PBE gives In3Ni2 (space group P-3m1) (+2% biaxial strain parallel to (0001)) a theoretical band gap Eg of 0.0 eV.

HSE06@PBE gives CuPt-ordered InAlP2 (space group R3m) a theoretical band gap Eg of 2.1 eV. Measurements on Al0.5In0.5P (alloy, F-43m) find a smallest direct gap of 2.69 eV (film, 5 K).

PBE0@PBE gives Ga2AlN3 (space group P63mc) a theoretical band gap Eg of 4.5 eV. As measured, Ga2AlN3 (alloy, P63mc) has a band gap of 4.09 eV (film, photoluminescence peak).

PBE+D3(BJ) gives GaB5N4P2 (space group Cm) (under 1 GPa) a theoretical band gap Eg of 0.7 eV.